First-principles data

Task: estimate the PET-MAD-S 1.6 (machine-learned potential) result for BaScCuTe3 (space group Cmcm, no. 63).
Answer: V/N 29.5 A^3/atom

Q: What does optB88-vdW give for NbVIr2 (space group P4/mmm)?
A: The V/N is 15.0 A^3/atom.

Task: estimate the HSE06 hybrid DFT result for AlGa3Sb3P (space group R3m, no. 160).
Answer: calculated bandgap energy 0.69 eV

Task: estimate the PBEsol+SOC result for YScSi (space group I4/mmm, no. 139).
Answer: N(E) within ~0.2 eV of EF 1.303 states/eV per atom

Q: What does DFT (PBEsol) give for hexagonal FeGe (under uniaxial strain of -2.4% in the [1-100] direction) (remark: without LO-TO splitting)?
A: The ω_max(Γ) is 356 cm-1.
When unstrained FeGe (cubic B20, P213) is measured, the highest zone-centre phonon is 290 cm⁻¹ (single crystal, far-infrared reflectivity).

Q: What does r2SCAN meta-GGA give for Ba2Cd2O2SeTe (space group P3m1)?
A: The me* is 0.24 mₑ.

Task: estimate the r2SCAN meta-GGA result for WHfNbO6 (space group P312, no. 149) (at the lattice parameters of WHfTiO6).
Answer: calculated bandgap energy 0.00 eV

Q: What does HSE06+D3(BJ) give for TlSiS3 (space group P-31m, no. 162) (+1% (0001) biaxial strain)?
A: The calculated Eg^dir is 1.737 eV, the strain energy per atom is 1.938 meV per atom and the mean biaxial stress (tension positive) is 1.433 GPa.

Task: estimate the r2SCAN meta-GGA result for Zn3STe2 (space group Imm2, no. 44) (remark: doubtful).
Answer: hole effective mass (harmonic mean over directions) 0.268 mₑ

Q: What does DFT (PBEsol) give for AlAu3 (space group Pm-3m)?
A: The N(E) within ~0.2 eV of EF is 0.324 states/eV per atom and the Fermi-surface average of vF is 10.80 10⁵ m/s.

Q: What does WC give for La2Y2GePTe2 (space group P2/m, no. 10)?
A: The V/N is 28.4 A^3/atom.

Task: estimate the DFT (PBEsol) result for MgSc3Fe2 (space group P4/mmm, no. 123).
Answer: V/N 17.3 A^3/atom

Task: estimate the DFT (PBEsol) result for BaPbTe2 (space group R-3m, no. 166).
Answer: me* 0.20 mₑ

Q: What does HSE06 hybrid DFT give for Na2Ca2SbBi (space group P4mm, no. 99)?
A: The E_f is -0.73 eV/atom.

Task: estimate the MS0 result for RhPtZnCd (space group Pmmm) (on the lattice of RhPtZnIn) (remark: doubtful).
Answer: Fermi-surface average of vF 5.865 10⁵ m/s

Q: What does r2SCAN meta-GGA give for Ga3NSb2 (space group F222)?
A: The lattice constant a is 5.598 Å, the lattice constant b is 5.599 Å, the lattice constant c is 16.80 Å, the calculated density is 5.886 g/cm³, the mean nearest-neighbor separation is 2.366 Å and the mean interatomic distance between nitrogen and its 4 nearest neighbouring atoms is 2.163 Å.